At the LDA level, cubic SnPtCuAg in F-43m, No. 216 shows a volume of 15.7 Å³ per atom.
According to r2SCAN, Ba2PbSnO6 in P4/mmm (remark: doubtful) has a density of states within about 0.2 eV of the Fermi level of 0.022 states/eV per atom.
At the PET-OMat-S (machine-learned potential) level, triclinic Al2GaInSb4 in P1, No. 1 (ordered P1 structure with 58% unlike-atom pairs) shows a formation energy of -0.13 eV per atom.
At the MS2 level, orthorhombic Al3GaAu2 in Pmmm, No. 47 shows a density of states within about 0.2 eV of the Fermi level of 0.386 states/eV per atom.
According to MACE-MPA-0 (machine-learned potential), tetragonal HfTi2PbO6 in P4/mmm, No. 123 (remark: without LO-TO splitting) has a highest zone-center phonon of 688 cm⁻¹.
At the MACE-MPA-0 (machine-learned potential) level, orthorhombic CoIrRuTa in Pmmm, No. 47 shows a shear modulus (Hill average) of 145.4 GPa, a Young's modulus (Hill average) of 375.2 GPa, a Poisson's ratio (Hill average) of 0.290, a longitudinal speed of sound in a polycrystal of 5.601 km/s, a transverse speed of sound in a polycrystal of 3.045 km/s and an elastic Debye temperature of 418.5 K.
At the LDA level, ZnSnN2 in P-6m2 shows a volume of 14.2 Å³ per atom.
According to PET-OMAD-S (machine-learned potential), kesterite Cu2ZnSnSe4 in I-4 (-0.75% uniaxial strain along [001]) has a volume of 22.6 Å³ per atom. When unstrained Cu2ZnSnSe4 (I-42m) is measured, the volume is 22.93 Å³/atom (diffraction).